Simulation summary

Calculations on InGa4P5 (space group Imm2) with LC-ωPBE yield a theoretical minimum direct band gap of 6.609 eV. With DD-RSH-CAM, we obtain for Y₂CBr₂ (space group R3̄m) (under +3.6% shear between [112̄0] and [0001]) a theoretical minimum direct band gap of 1.933 eV. With HSEsol, we obtain for Cd₃HgS₂Te₂ (space group P3m1) ([0001] axis strained uniaxially by -1%) a theoretical minimum direct band gap of 0.502 eV, a strain energy Es of 0.651 meV/atom and an applied uniaxial stress (σ > 0 for tension) of -0.643 GPa. Calculations on LiMgBN2 (space group I-4m2) with GW (G0W0@r2SCAN) yield a theoretical minimum direct band gap of 5.572 eV. With HSE, we obtain for BiNbO₄ (space group Cmc2₁) a theoretical minimum direct band gap of 3.981 eV. In experiments on BiNbO4 (P-1), the band gap is 3.36 eV (powder, diffuse reflectance). With PBEsol+D3(BJ), we obtain for GeSiC2 (space group P-6m2) a theoretical minimum direct band gap of 1.674 eV. Calculations on GaSbSeTe₂ (space group C2/m) with BEEF-vdW yield a theoretical minimum direct band gap of 0.740 eV. Calculations on Ba₂BiNbO₆ (space group C2/m) ([001] axis strained uniaxially by +0.8%) with r²SCAN yield a theoretical minimum direct band gap of 2.386 eV. In the lab, Ba2BiNbO6 (double perovskite, R-3) shows a smallest direct gap of 3.24 eV (film, UV-vis transmission and reflection). With HSE, we obtain for CoAl (space group P2₁3) a theoretical minimum direct band gap of 0.591 eV. With evGW0@r2SCAN, we obtain for LaBS₃ (space group C2/m) a theoretical minimum direct band gap of 3.947 eV. In the lab, LaBS3 (Pna21) shows a band gap of 2.9 eV (powder, diffuse reflectance). Calculations on NaAlSe₂ (space group C2) ([010] axis strained uniaxially by -1.2%) with LMBJ yield a theoretical minimum direct band gap of 5.106 eV. Calculations on Kr (space group P6₃/mmc) (P = 2 GPa) with HSE06+D3 yield a theoretical minimum direct band gap of 8.850 eV. When Kr (solid, Fm-3m) at ambient pressure is measured, the band gap is 11.6 eV (single crystal). With r2SCAN50, we obtain for hexagonal perovskite BaNiO₃ ((0001) biaxial strain, ε = +1%) a theoretical minimum direct band gap of 6.176 eV. With CAM-B3LYP, we obtain for AlGa3P2Sb2 (space group C2) (-3% biaxial strain in the (100) plane, other dimensions held) a theoretical minimum direct band gap of 4.496 eV. With B3PW91, we obtain for TlAgS (space group P6̄m2) a theoretical minimum direct band gap of 1.175 eV. With WC, we obtain for SnZnSe₂ (space group R3m) (P = 1 GPa) a theoretical minimum direct band gap of 0.712 eV.